Calculated properties

Crystal; Symmetry; System; Method; Remark; Result; measured
HfTi3O8; P-4m2; -1% biaxial strain in the (100) plane; DFT (PBEsol); -; mean atomic volume 11.8 Å3/atom; -
Sn₂SSe₃; P-3m1, No. 164; (0001)-plane biaxial strain: +3%, cell clamped out of plane; PBE+D3(BJ); -; electron effective mass m* 0.09 m_0; -
InGaS₂; -; free-standing 2D crystal; GLLB-SC; -; electron effective mass m* 0.24 m_0; -
CrAl2B2; Imm2; -; DFT (r2SCAN); doubtful: it includes the strain energy of another functional's geometry; heat of formation 0.14 eV/atom; -
TaSnS2Se2; P3m1; -2.4% biaxial strain in the (0001) plane, other dimensions held; PBE+D3(BJ); -; "average nearest-neighbor distance 2.549 Å; minimum first-shell distance around Sn 2.536 Å; first-shell Sn bond distance (max.) 2.641 Å"; -
Rb₂FeZnF₆; R3m, No. 160; -; DFT (r2SCAN); -; total magnetic moment per atom 0.40 μB per atom; -
CaMgCuO3; Imm2; at 4 GPa; RPBE+D3; -; electronic DOS in a window of about ±0.2 eV centered on the Fermi energy 0.117 states/eV per atom; -
Na₂OsSe₄; P-62m, No. 189; -; AM05; -; electronic DOS in a window of about ±0.4 eV centered on the Fermi energy 0.651 states/eV per atom; -
Nb₅C₂N₃; R-3m, No. 166; under 8 GPa; DFT (PBE); -; electronic DOS in a window of about ±0.2 eV centered on the Fermi energy 0.426 states/eV per atom; -
FeMnNi; Fmm2; -1% uniaxial strain along [100]; DFT (PBE); -; "cell length a 3.461 Å; unit-cell parameter b 3.584 Å; c lattice constant 10.66 Å; ρ_calc 8.514 g/cc; average nearest-neighbor distance 2.462 Å; minimum first-shell distance around Fe 2.448 Å"; -
HfTaSi₂O₈; C2/m, No. 12; -; PBE+D3(BJ); -; "ρ_calc 6.057 g/cc; average nearest-neighbor distance 1.780 Å; unit-cell parameter b 2.918 Å; c lattice constant 6.963 Å; lattice angle β of the conventional cell 91.33 °; average Ta-site bond length (6 nearest neighbors) 2.035 Å"; -
RbBiF₄; R-3m, No. 166; with the lattice vectors of KBiF₄; SevenNet-l3i5 (machine-learned potential); -; lowest optical-branch frequency at the BZ center (negative for an imaginary mode) 24.67 cm^-1; -
LuTaO4; P-4m2; at 5 GPa; DFT (PBE); -; mean atomic volume 11.2 Å3/atom; LuTaO4 (P2/c) at ambient pressure: volume 11.92 Å³/atom (diffraction)
In₄TeSe₂S; P3m1, No. 156; -; PET-OMat-S+D3(BJ) (machine-learned potential); -; heat of formation -0.44 eV/atom; -
BaSrHfPbO₆; F-43m, No. 216; with the lattice vectors of BaSrHfTiO₆; DFT (PBEsol); doubtful; electron effective mass m* 0.36 m_0; -
LaAgAu; P-6m2, No. 187; -; DFT (PBE); -; "ρ_calc 9.890 g/cc; average nearest-neighbor distance 2.957 Å; cell length a 4.790 Å; c lattice constant 3.750 Å; average Au-site bond length (3 nearest neighbors) 2.765 Å"; -
Ga2TeSe; P3m1; +0.8% biaxial strain in the (0001) plane; r2SCAN+D3(BJ); -; computed smallest valence-to-conduction band gap at the same k-point 0.628 eV; GaTe0.5Se0.5 (alloy, monoclinic, C2/m): band gap 1.8 eV (nanostructure, photoluminescence)
TaNb₇N₈; Fmm2, No. 42; uniaxially strained by -2% along [001]; DFT (PBEsol); doubtful: the average over energy may be far from the value at the Fermi level itself, and can even change the other way; electronic DOS in a window of about ±0.4 eV centered on the Fermi energy 0.115 states/eV per atom; -
GaVC2; P3m1; +1.5% uniaxial strain along [0001]; SevenNet-l3i5 (machine-learned potential); -; "E_strain 0.616 meV per atom; uniaxial tensile stress (negative in compression) 1.126 GPa"; -
Rb₂TaNbO₆; P4/mmm, No. 123; -; DFT (PBEsol); doubtful; electron effective mass m* 0.39 m_0; -
Si8GeCSn6; Cm; -; DFT (r2SCAN); -; electronic DOS in a window of about ±0.4 eV centered on the Fermi energy 0.179 states/eV per atom; -
Y3LuO6; R3; -; DFT-LDA; -; electron effective mass m* 0.46 m_0; -
B1 AgBr; -; -; WC; -; electron effective mass m* 0.18 m_0; electron mass 0.288 m_e (rocksalt, polaron mass, cyclotron resonance)
BaAuFeAs₂; F222, No. 22; -; DFT (PBE); -; total magnetic moment per atom 0.00 μB per atom; -
α-NaS; P-62m; at 2 GPa; PBE+D3; -; computed smallest valence-to-conduction band gap at the same k-point 1.730 eV; -
SnSi₄C₅; P3m1, No. 156; -; DFT (PBEsol); -; mean atomic volume 11.4 Å3/atom; -
1T-HfSe₂; P-3m1, No. 164; -; PBE+D3(BJ); without LO-TO splitting; ω_max(Γ) 218 cm^-1; -
hcp Zn; P63/mmc; -; PET-OMat-S (machine-learned potential); doubtful: it relaxed to a cell whose proportions differ from the given one's by over 8%; bulk elastic modulus 64 GPa; bulk modulus 69.6 GPa (polycrystal, 293 K)
Cs₂TlVF₆; Fm-3m, No. 225; -; DFT (PBE); doubtful: the average over energy may be far from the value at the Fermi level itself, and can even change the other way; electronic DOS in a window of about ±0.2 eV centered on the Fermi energy 0.765 states/eV per atom; -
Ni₃Zn; Pm-3m, No. 221; with the lattice vectors of Ni₃Si; DFT (PBEsol); -; "elastic stiffness constant C12 224.8 GPa; elastic stiffness constant C44 144.5 GPa; largest on-site spin moment 0.432 Bohr magnetons; VRH Poisson's ratio 0.345; longitudinal sound velocity vl (polycrystalline) 6.173 km/s; transverse elastic wave velocity in the polycrystal 3.006 km/s"; -
LaNiBN; P4/nmm, No. 129; (100)-plane biaxial strain: +3%, cell clamped out of plane; DFT (PBE); -; "average nearest-neighbor distance 1.930 Å; minimum first-shell distance around La 2.628 Å; first-shell La bond distance (max.) 3.157 Å"; -
La2ScAlO6; P-6m2; -; MACE-MPA-0 (machine-learned potential); -; mean atomic volume 14.5 Å3/atom; -